r2SCAN run on SrAg2Si2 (#139) finished: volume = 20.2 Å³ per atom [lab value: volume 20.11 Å³/atom (diffraction)]
vdW-DF3-opt2 run on Bi2Sb2O3 (#166) finished: volume = 20.6 Å³ per atom
r2SCAN run on InAl3B2N6 (#156), at 10 GPa finished: volume = 9.3 Å³ per atom
rev-vdW-DF2 run on In2Ga4SeS5 (#8) finished: volume = 24.0 Å³ per atom